Static dielectric constant: calculated and measured

### KF (Fm-3m)
| source | value | notes |
|---|---|---|
| r²SCAN | 5.43 | calculated |
| HSE | 6.01 | calculated |
| GGA-PBE | 6.397 | calculated |
| expt. | 5.46 | tabulated |
| expt. | 5.5 | table mostly at 300 K |
| expt. | 5.39 | NaCl structure, 200 K |

### copper metaborate CuB2O4
| source | value | notes |
|---|---|---|
| HSE | 5.79 | calculated |
| GGA-PBE | 7.92 | calculated |
| LDA | 8.53 | calculated |
| expt. | 5.3 | tetragonal, ceramic, 293 K, terahertz time domain spectroscopy |

### yttrium scandium gallium garnet (Y3Sc2Ga3O12)
| source | value | notes |
|---|---|---|
| r²SCAN | 14.7 | calculated |
| expt. | 12.94 | two-terminal capacitance |

### Na2Al2Si3O10·2H2O (Fdd2)
| source | value | notes |
|---|---|---|
| r²SCAN | 4.7 | calculated |
| expt. | 5.5 | natrolite |

### NiWO4 (P2/c)
| source | value | notes |
|---|---|---|
| HSE | 14.8 | calculated |
| GGA-PBE | 20.1 | calculated |
| PBE0 | 14.7 | calculated |
| expt. | 13.3 | wolframite, ceramic, at microwave frequency |

### LiZnP (F-43m)
| source | value | notes |
|---|---|---|
| HSE | 14.1 | calculated |
| r²SCAN | 14.2 | calculated |
| GGA-PBE | 16.14 | calculated |
| expt. | 9.6 | zincblende |

### rhombohedral NdAlO3
| source | value | notes |
|---|---|---|
| r²SCAN | 23.5 | calculated |
| GGA-PBEsol | 24.5 | calculated |
| GGA-PBE | 27.3 | calculated |
| expt. | 22.3 | ceramic, at 10 GHz |
| expt. | 22 | powder, microwave permittivity |
| expt. | 21.9 | powder, dielectric measurement at 5 MHz |

### BaIBr (Pnma)
| source | value | notes |
|---|---|---|
| GGA-PBEsol | 9.637 | calculated |
| r2SCAN+rVV10 | 8.7 | calculated |
| r²SCAN | 9.371 | calculated |
| expt. | 9.93 | orthorhombic, capacitance measurement |

### Fe2SiO4 (Pnma)
| source | value | notes |
|---|---|---|
| r2SCAN+U and HSE06 | 8.75 | calculated |
| expt. | 8.58 | along b, two-terminal capacitance at 1 MHz |
| expt. | 8.92 | along a, two-terminal capacitance at 1 MHz |
| expt. | 8.8 | along c, two-terminal capacitance at 1 MHz |

### cadmium thiogallate (CdGa2S4)
| source | value | notes |
|---|---|---|
| r²SCAN | 8.7 | calculated |
| GGA-PBE | 9.54 | calculated |
| GGA-PBEsol | 9.4 | calculated |
| expt. | 9.6 | along c, 300 K |

### CsCl-type TlI (Pm-3m)
| source | value | notes |
|---|---|---|
| r2SCAN+rVV10 | 40.6 | calculated |
| r2SCAN and r2SCAN+rVV10 | 40.7 | calculated |
| expt. | 29.6 | cubic, 293 K, at 10 kHz |

### trigonal Te
| source | value | notes |
|---|---|---|
| r²SCAN | 43.3 | calculated |
| r2SCAN and r2SCAN+rVV10 | 43.3 | calculated |
| expt. | 39.5 | trigonal |
| expt. | 35 | approximate |

### fergusonite LuNbO4 (C2/c)
| source | value | notes |
|---|---|---|
| HSE | 20 | calculated |
| GGA-PBEsol | 21.24 | calculated |
| r²SCAN | 20.05 | calculated |
| expt. | 17.4 | ceramic, microwave frequency (GHz) |

### MgWO4 (P2/c)
| source | value | notes |
|---|---|---|
| r²SCAN | 10.2 | calculated |
| expt. | 18 | 298 K, eps11 component, 5-500 kHz |

### scheelite-type EuWO4
| source | value | notes |
|---|---|---|
| LDA | 24 | calculated |
| HSE | 9.54 | calculated |
| PBE0 | 9.5 | calculated |
| expt. | 7.3 | scheelite type, at 450 kHz |

### defect stannite HgIn2Te4
| source | value | notes |
|---|---|---|
| r²SCAN | 14.4 | calculated |
| LDA | 17.1 | calculated |
| GGA-PBEsol | 16.9 | calculated |
| expt. | 9.64 | defect stannite, single crystal, along c, 300 K, infrared reflectivity |